Calculated properties

| compound | symmetry | system | method | result | expt. |
|---|---|---|---|---|---|
| (102)-oriented tetragonal Be1 Fe1 Pt2 surface | P4/mmm | - | r²SCAN | surface energy 1.99 J/m² | - |
| Ti2GeN | P63/mmc | - | r²SCAN | bulk modulus 180 GPa | - |
| orthorhombic Ge2 Sb2 Ti5 | Cmce | - | r²SCAN | net moment 0.00 μB per atom | - |
| tetragonal Ag2 Be1 S4 Sn1 | I-42m | - | r2SCAN+rVV10 | volume 20.8 Å³ per atom | - |
| fluorite-type scandium dihydride | - | - | r²SCAN | volume 9.0 Å³ per atom | volume 9.12 Å³/atom (diffraction) |
| clinopyroxene MgGeO3 | C2/c | (010) surface | r²SCAN | surface energy 1.04 J/m² | - |
| orthorhombic caesium sulfate | - | - | r²SCAN | volume 20.3 Å³ per atom | volume 20.13 Å³/atom (diffraction) |
| (100)-oriented tetragonal Cu4 Nb5 Si4 surface | I4/m | - | r²SCAN | surface energy 2.32 J/m² | - |
| Hf6N5 | C2/m | - | r²SCAN | density 13.66 g/cm³; energy above competing phases 39 meV/atom; cohesive energy 7.39 eV/atom; states at Fermi level 0.33 per eV per atom | - |
| tetragonal N1 V8 | P4<sub>2</sub>/mnm | - | r²SCAN | volume 12.4 Å³ per atom | - |
| orthorhombic F5 Sb1 Sr1 | Pbcm | - | derived from r2SCAN and from the RPA on the volume (on r2SCAN's orbitals) | shrinkage by the RPA 1.1 % | - |
| (111)-oriented orthorhombic Sb1 Sn1 Ti1 surface | Fddd | - | PBEsol | work function 4.39 eV | - |
| monoclinic Ba3 P14 | P2<sub>1</sub>/c | - | r²SCAN | volume 25.9 Å³ per atom | volume 24.94 Å³/atom (diffraction) |
| CsCl-type IrAl | - | - | r2SCAN+DMFT at 600 K with a fixed double counting, paramagnetic | paramagnet's gap by DMFT 0.0 eV; mass enhancement by DMFT 1.10; electronic heat capacity coefficient γ by DMFT, per formula unit 0.8 mJ/(mol K²); instantaneous local moment by DMFT 1.183 μB; lasting local moment by DMFT 0.00 μB | - |
| NaTeF5 | Pbcm | - | the RPA on formation and cohesion (on r2SCAN's orbitals) | formation energy by the RPA -2.44 eV per atom; cohesive energy by the RPA 3.42 eV per atom | - |
| LiYRuH6 | F-43m | - | r²SCAN | volume 8.9 Å³ per atom | - |
| hexagonal C1 Ga2 Mo2 | P6<sub>3</sub>/mmc | - | r²SCAN | net moment 0.00 μB per atom | - |
| tetragonal Ba1 Be2 N2 | I4/mcm | - | r²SCAN | net moment 0.00 μB per atom | - |
| cubic Bi1 Li1 Pt1 | F-43m | - | derived from the RPA on a second structure type (on r2SCAN's orbitals) | absolute RPA energy difference from the PbFCl-type form 27 meV per atom | - |
| Mg3BN3 | P63/mmc | - | AFQMC on cohesion (with the RPA's size correction) | cohesive energy by AFQMC 4.59 eV per atom; share of the cohesive energy that comes from correlation 35 % | - |
| cubic barium zirconate | Pm-3m | - | diffusion Monte Carlo on cohesion (with LDA's fixed nodes) | cohesive energy by diffusion Monte Carlo 6.93 eV per atom | - |
| cubic SrVO<sub>3</sub> | - | - | r²SCAN | largest atomic moment 0.82 μB; magnetisation 0.21 T; size of the spin polarisation at Fermi level 99 %; lead of parallel spins over the best other order 4 meV per magnetic atom | - |
| hexagonal scandium selenite (Sc<sub>2</sub>(SeO<sub>3</sub>)<sub>3</sub>) | P6<sub>3</sub>/m | - | diffusion Monte Carlo on cohesion (with LDA's fixed nodes) | cohesive energy by diffusion Monte Carlo 4.82 eV per atom | - |
| rhombohedral B6 Ca7 O18 Zr1 | R-3 | - | r²SCAN | energy of formation -3.14 eV per atom | - |